Computed values

Calculations on K2AgF3 (Immm) with DFT-HSE06 yield a theoretical E_g^dir of 4.247 eV.
Calculations on Ag4TeS7 (#1) (+1.2% biaxial strain in the (001) plane) with DFT-HSE06 yield a theoretical E_g^dir of 2.317 eV.
Calculations on RbLi2F3 (#71) (on the lattice of KLi2F3) with DD-RSH-CAM yield a theoretical E_g^dir of 13.90 eV.
Calculations on Sc2AlN3 (P-3m1) (-1.5% biaxial strain in the (0001) plane, other dimensions held) with evGW0@PBEsol yield a theoretical E_g^dir of 3.031 eV.
Calculations on Al5N2P2As (#44) with HISS yield a theoretical E_g^dir of 2.827 eV.
As measured, unstrained GaS (hexagonal, P63/mmc) has a smallest direct gap of 3.05 eV. Calculations on beta-GaS (P63/mmc) (-1.5% uniaxial strain along [0001]) with rev-vdW-DF2 yield a theoretical E_g^dir of 1.244 eV.
With DFT-HSE06, we obtain for KRhS2 (P-3m1) a theoretical E_g^dir of 2.379 eV.
Calculations on BaPdH2 (#166) with DFT-r2SCAN yield a theoretical E_g^dir of 1.166 eV.
With DFT-HSE06, we obtain for CsHg2GaSe4 (#23) a theoretical E_g^dir of 2.378 eV.
With DFT-HSE06, we obtain for Cd2MgS3 (#186) a theoretical E_g^dir of 2.713 eV.
With evGW0@PBEsol, we obtain for RbScO2 (#194) a theoretical E_g^dir of 6.169 eV.
With DFT-PBEsol, we obtain for BiGaF6 (#148) (+0.5% biaxial strain in the (11-20) plane) a theoretical E_g^dir of 4.994 eV.
Calculations on Rb2AgRhF6 (#225) with B1WC yield a theoretical E_g^dir of 3.396 eV.
In experiments on SnO2 (P42/mnm), the band gap is 3.6 eV (300 K, optical). Calculations on rutile SnO2 (P42/mnm) with DD-RSH-CAM yield a theoretical E_g^dir of 3.974 eV.
Calculations on NaKSe (#216) with DFT-HSE06 yield a theoretical E_g^dir of 2.953 eV.
With DFT-HSE06, we obtain for BeHgMgTe3 (Imm2) a theoretical E_g^dir of 1.830 eV.
With MGGAC, we obtain for BaPb2F6 (#71) a theoretical E_g^dir of 5.258 eV.
With BEEF-vdW, we obtain for Heusler TiFe2Sn (remark: doubtful: the gap is so narrow that the bands may be crossed or inverted) a theoretical E_g^dir of 0.094 eV.
Calculations on MgHg6Te7 (#160) with HISS yield a theoretical E_g^dir of 0.494 eV.
Calculations on CsRbH2Se2 (#6) with DFT-r2SCAN yield a theoretical E_g^dir of 3.126 eV.
Experimentally, SrZnO2 (Pnma) has a band gap of 3.95 eV (nanostructure, optical absorption edge). Calculations on SrZnO2 (#166) (+1.2% biaxial strain in the (0001) plane) with LC-ωPBE yield a theoretical E_g^dir of 9.859 eV.
With HSE03+SOC, we obtain for FrScO2 (#194) a theoretical E_g^dir of 3.996 eV.
With DFT-HSE06, we obtain for Be5SSe4 (#160) a theoretical E_g^dir of 4.776 eV and a reciprocal of the direction-averaged inverse hole effective mass of 0.395 m0.
Measurements on MgTe (F-43m) find a band gap of 3.6 eV. Calculations on MgTe (#59) with DFT-r2SCAN yield a theoretical E_g^dir of 3.020 eV.
When unstrained WS2 (3R, R3m) is measured, the smallest direct gap is 2.06 eV (77 K, A exciton transition energy, exciton binding not added). With r2SCAN+D3(BJ), we obtain for 3R-WS2 (#160) (+1% uniaxial strain along [11-20], other dimensions held) a theoretical E_g^dir of 1.893 eV.
Calculations on AlB3N4 (#215) (+3% uniaxial strain along [111], other dimensions held) with DFT-HSE06 yield a theoretical E_g^dir of 4.944 eV.
With PBEsol+D3(BJ), we obtain for B1 CaTe (-3.6% biaxial strain in the (001) plane, other dimensions held) a theoretical E_g^dir of 2.167 eV.
Calculations on Ba2SrWO6 (#225) (on the lattice of Ba2CaWO6) with HSEsol yield a theoretical E_g^dir of 4.457 eV.
With sX-LDA, we obtain for Ag2HgGeSe2Te2 (#42) (+3% uniaxial strain along [100], other dimensions held) a theoretical E_g^dir of 0.213 eV.
In experiments on KMgBi (P4/nmm), the band gap is 0.02 eV (single crystal, 5.2 K, scanning tunnelling spectroscopy). With QSGW, we obtain for KMgBi (#129) a theoretical E_g^dir of 1.281 eV.
Calculations on NaHgBiS4 (#82) with DFT-r2SCAN yield a theoretical E_g^dir of 1.050 eV.
With HSE12, we obtain for BaCaZr2O6 (#44) a theoretical E_g^dir of 5.807 eV.